Calculated properties

[HSE06] monoclinic Sn3O4 (space group P21/c), uniaxial strain ε = +2% along [001]: calculated band gap Eg = 2.5 eV; vs measured: Sn3O4 (P21/c): band gap 2.46 eV (powder, nanostructure, UV-vis diffuse reflectance)
[MACE-MPA-0 (machine-learned potential)] cubic ZnMn3C (space group Pm-3m), biaxially strained by +2.4% in the (110) plane: lowest zone-center optical phonon frequency (negative if imaginary) = 138.9 cm⁻¹